Calculated properties

Compound & Space group & Theory & Result & measured \\
\hline
orthorhombic Bi2Ge2S5 & #62 & G₀W₀@r2SCAN & fast impact-ionisation onset E_onset (electrons, G0W0) 4.4 eV; hole energy at the onset of rapid impact ionization from G₀W₀ 3.9 eV; one-shot GW lifetime of electrons 15 eV above the bottom of the conduction band 0.48 fs; calculated G0W0 quasiparticle gap used in the ionisation rate calculation 1.70 eV & - \\
elpasolite Cs2NaBiCl6 & - & G₀W₀@r2SCAN & fast impact-ionisation onset E_onset (electrons, G0W0) 9.26 eV; calculated G0W0 quasiparticle gap used in the ionisation rate calculation 6.16 eV; hole energy at the onset of rapid impact ionization from G₀W₀ 9.2 eV; one-shot GW lifetime of electrons 15 eV above the bottom of the conduction band 1.66 fs & optical gap 3.1 eV (powder, diffuse reflectance) \\
monoclinic Li2Sn2S3 & #12 & G₀W₀@r2SCAN & fast impact-ionisation onset E_onset (electrons, G0W0) 5.47 eV; calculated G0W0 quasiparticle gap used in the ionisation rate calculation 0.99 eV; hole energy at the onset of rapid impact ionization from G₀W₀ 4.9 eV; one-shot GW lifetime of electrons 15 eV above the bottom of the conduction band 0.49 fs & - \\
trigonal MoSeS & #164 & G₀W₀@r2SCAN & fast impact-ionisation onset E_onset (electrons, G0W0) 3.88 eV; calculated G0W0 quasiparticle gap used in the ionisation rate calculation 1.21 eV; hole energy at the onset of rapid impact ionization from G₀W₀ 4.2 eV; one-shot GW lifetime of electrons 15 eV above the bottom of the conduction band 0.49 fs & MoSeS (Janus 1H monolayer, P3m1): optical gap 1.75 eV (monolayer, 77 K, photoluminescence) \\
In2GeTe & I-42d & G₀W₀@r2SCAN & fast impact-ionisation onset E_onset (electrons, G0W0) 4.74 eV; calculated G0W0 quasiparticle gap used in the ionisation rate calculation 0.44 eV; hole energy at the onset of rapid impact ionization from G₀W₀ 3.5 eV; one-shot GW lifetime of electrons 15 eV above the bottom of the conduction band 0.47 fs & - \\
triclinic BaSb8 & #2 & G₀W₀@r2SCAN & fast impact-ionisation onset E_onset (electrons, G0W0) 3.26 eV; calculated G0W0 quasiparticle gap used in the ionisation rate calculation 0.53 eV; hole energy at the onset of rapid impact ionization from G₀W₀ 2.8 eV; one-shot GW lifetime of electrons 15 eV above the bottom of the conduction band 0.42 fs & - \\
hexagonal Na3Se2S & #189 & G₀W₀@r2SCAN & fast impact-ionisation onset E_onset (electrons, G0W0) 9.41 eV; calculated G0W0 quasiparticle gap used in the ionisation rate calculation 2.01 eV; hole energy at the onset of rapid impact ionization from G₀W₀ 10.8 eV; one-shot GW lifetime of electrons 15 eV above the bottom of the conduction band 1.08 fs & - \\
trigonal Bi2Sn2Te5 & #164 & G₀W₀@r2SCAN & fast impact-ionisation onset E_onset (electrons, G0W0) 3.26 eV; calculated G0W0 quasiparticle gap used in the ionisation rate calculation 0.75 eV; hole energy at the onset of rapid impact ionization from G₀W₀ 3.1 eV; one-shot GW lifetime of electrons 15 eV above the bottom of the conduction band 0.43 fs & - \\
monoclinic Tl3IrCl6 & #14 & G₀W₀@r2SCAN & fast impact-ionisation onset E_onset (electrons, G0W0) 8.01 eV; calculated G0W0 quasiparticle gap used in the ionisation rate calculation 3.22 eV; hole energy at the onset of rapid impact ionization from G₀W₀ 6.3 eV; one-shot GW lifetime of electrons 15 eV above the bottom of the conduction band 0.98 fs & - \\
MgHgTe2 & R3m & G₀W₀@r2SCAN & fast impact-ionisation onset E_onset (electrons, G0W0) 5.96 eV; calculated G0W0 quasiparticle gap used in the ionisation rate calculation 1.19 eV; hole energy at the onset of rapid impact ionization from G₀W₀ 3.8 eV; one-shot GW lifetime of electrons 15 eV above the bottom of the conduction band 0.55 fs & - \\
tetragonal K2SnTe5 & #140 & G₀W₀@r2SCAN & fast impact-ionisation onset E_onset (electrons, G0W0) 5.27 eV; calculated G0W0 quasiparticle gap used in the ionisation rate calculation 1.10 eV; hole energy at the onset of rapid impact ionization from G₀W₀ 2.8 eV; one-shot GW lifetime of electrons 15 eV above the bottom of the conduction band 0.48 fs & - \\
monoclinic CsNbOBr4 & #5 & G₀W₀@r2SCAN & fast impact-ionisation onset E_onset (electrons, G0W0) 8.73 eV; one-shot GW lifetime of electrons 15 eV above the bottom of the conduction band 1.59 fs; calculated G0W0 quasiparticle gap used in the ionisation rate calculation 3.94 eV & - \\
monoclinic Sn3WO6 & #15 & G₀W₀@r2SCAN & fast impact-ionisation onset E_onset (electrons, G0W0) 6.4 eV; calculated G0W0 quasiparticle gap used in the ionisation rate calculation 3.21 eV; hole energy at the onset of rapid impact ionization from G₀W₀ 5.9 eV; one-shot GW lifetime of electrons 15 eV above the bottom of the conduction band 0.75 fs & - \\
hexagonal BaBe3O4 & #190 & G₀W₀@r2SCAN & fast impact-ionisation onset E_onset (electrons, G0W0) 11.63 eV; calculated G0W0 quasiparticle gap used in the ionisation rate calculation 6.72 eV; hole energy at the onset of rapid impact ionization from G₀W₀ 10.1 eV; one-shot GW lifetime of electrons 15 eV above the bottom of the conduction band 3.02 fs & - \\
orthorhombic Mg2NbN3 & #36 & G₀W₀@r2SCAN & fast impact-ionisation onset E_onset (electrons, G0W0) 7.48 eV; hole energy at the onset of rapid impact ionization from G₀W₀ 12.3 eV; one-shot GW lifetime of electrons 15 eV above the bottom of the conduction band 0.75 fs; calculated G0W0 quasiparticle gap used in the ionisation rate calculation 4.16 eV & - \\
orthorhombic Sr(N3)2 & #70 & G₀W₀@r2SCAN & fast impact-ionisation onset E_onset (electrons, G0W0) 11.38 eV; calculated G0W0 quasiparticle gap used in the ionisation rate calculation 7.01 eV; hole energy at the onset of rapid impact ionization from G₀W₀ 15.6 eV; one-shot GW lifetime of electrons 15 eV above the bottom of the conduction band 1.86 fs & - \\
tetragonal K2MgSiTe4 & #121 & G₀W₀@r2SCAN & fast impact-ionisation onset E_onset (electrons, G0W0) 7.7 eV; calculated G0W0 quasiparticle gap used in the ionisation rate calculation 2.82 eV; hole energy at the onset of rapid impact ionization from G₀W₀ 6.2 eV; one-shot GW lifetime of electrons 15 eV above the bottom of the conduction band 0.60 fs & - \\
3R-ZrCl2 & - & G₀W₀@r2SCAN & fast impact-ionisation onset E_onset (electrons, G0W0) 4.12 eV; calculated G0W0 quasiparticle gap used in the ionisation rate calculation 1.51 eV; hole energy at the onset of rapid impact ionization from G₀W₀ 6.2 eV; one-shot GW lifetime of electrons 15 eV above the bottom of the conduction band 0.51 fs & - \\
MgInBr3 & P63/mmc & G₀W₀@r2SCAN & fast impact-ionisation onset E_onset (electrons, G0W0) 7.21 eV; calculated G0W0 quasiparticle gap used in the ionisation rate calculation 5.53 eV; hole energy at the onset of rapid impact ionization from G₀W₀ 13.3 eV; one-shot GW lifetime of electrons 15 eV above the bottom of the conduction band 0.94 fs & - \\
rhombohedral BaSrNBr & #166 & G₀W₀@r2SCAN & fast impact-ionisation onset E_onset (electrons, G0W0) 5.34 eV; calculated G0W0 quasiparticle gap used in the ionisation rate calculation 2.70 eV; hole energy at the onset of rapid impact ionization from G₀W₀ 10.6 eV; one-shot GW lifetime of electrons 15 eV above the bottom of the conduction band 0.63 fs & - \\
orthorhombic InAl2N3 & #36 & G₀W₀@r2SCAN & fast impact-ionisation onset E_onset (electrons, G0W0) 10.1 eV; hole energy at the onset of rapid impact ionization from G₀W₀ 11.7 eV; one-shot GW lifetime of electrons 15 eV above the bottom of the conduction band 1.41 fs; calculated G0W0 quasiparticle gap used in the ionisation rate calculation 3.91 eV & - \\
cubic Bi12RuO20 & #197 & G₀W₀@r2SCAN & fast impact-ionisation onset E_onset (electrons, G0W0) 5.33 eV; calculated G0W0 quasiparticle gap used in the ionisation rate calculation 1.70 eV; hole energy at the onset of rapid impact ionization from G₀W₀ 5.1 eV; one-shot GW lifetime of electrons 15 eV above the bottom of the conduction band 0.78 fs & - \\
cubic Mg3ZnS4 & #215 & G₀W₀@r2SCAN & fast impact-ionisation onset E_onset (electrons, G0W0) 9.23 eV; calculated G0W0 quasiparticle gap used in the ionisation rate calculation 4.92 eV; hole energy at the onset of rapid impact ionization from G₀W₀ 11.3 eV; one-shot GW lifetime of electrons 15 eV above the bottom of the conduction band 0.71 fs & - \\
orthorhombic SrCdS2 & #62 & G₀W₀@r2SCAN & fast impact-ionisation onset E_onset (electrons, G0W0) 7.52 eV; calculated G0W0 quasiparticle gap used in the ionisation rate calculation 3.10 eV; one-shot GW lifetime of electrons 15 eV above the bottom of the conduction band 0.60 fs & - \\
Li2ZrCl6 & P-31m & G₀W₀@r2SCAN & fast impact-ionisation onset E_onset (electrons, G0W0) 9.14 eV; calculated G0W0 quasiparticle gap used in the ionisation rate calculation 6.33 eV; hole energy at the onset of rapid impact ionization from G₀W₀ 13.4 eV; one-shot GW lifetime of electrons 15 eV above the bottom of the conduction band 1.50 fs & - \\
Cs2AgBiCl6 double perovskite & #225 & G₀W₀@r2SCAN & fast impact-ionisation onset E_onset (electrons, G0W0) 8.91 eV; calculated G0W0 quasiparticle gap used in the ionisation rate calculation 3.39 eV; hole energy at the onset of rapid impact ionization from G₀W₀ 10.6 eV; one-shot GW lifetime of electrons 15 eV above the bottom of the conduction band 1.46 fs & band gap 2.77 eV (elpasolite (double perovskite), powder, indirect) \\
KNbSI4 & C2 & G₀W₀@r2SCAN & fast impact-ionisation onset E_onset (electrons, G0W0) 6.17 eV; one-shot GW lifetime of electrons 15 eV above the bottom of the conduction band 0.78 fs; calculated G0W0 quasiparticle gap used in the ionisation rate calculation 2.45 eV & - \\